Calculated properties

Sn<sub>6</sub>As<sub>2</sub>PSe<sub>6</sub> (C2/m) was studied in PET-MAD-S 1.6 (machine-learned potential) (remark: doubtful: it includes the strain energy of another functional's geometry), where its energy of formation equals -0.23 eV/atom.

Within DFT (PBEsol), Y<sub>4</sub>ZnC<sub>2</sub>Bi (P-6m2) is found to have an energy of formation of -0.44 eV/atom.

Within r2SCAN meta-GGA, Mo<sub>2</sub>WPt<sub>6</sub>Cu<sub>2</sub>Ni (Amm2) is found to have an energy of formation of -0.26 eV/atom.

Rh<sub>3</sub>Co<sub>4</sub> (R3m) was studied in r2SCAN meta-GGA (remark: doubtful), where its energy of formation equals 0.04 eV/atom.

Ti<sub>5</sub>Si<sub>4</sub> (P4<sub>1</sub>2<sub>1</sub>2) was studied in r2SCAN+SOC (remark: doubtful: it includes the strain energy of another functional's geometry), where its energy of formation equals -0.83 eV/atom. In experiments on it, the formation enthalpy is -707 kJ/mol (direct reaction calorimetry).

ScAuAgGa (F-43m) was studied in TM (remark: doubtful: it includes the strain energy of another functional's geometry), where its energy of formation equals -0.47 eV/atom.

Ni<sub>10</sub>InSn<sub>5</sub> (Immm) was studied in PET-OMat-S (machine-learned potential), where its energy of formation equals -0.11 eV/atom.

Within r2SCAN meta-GGA, TaVSi (Pnma) is found to have an energy of formation of -0.68 eV/atom.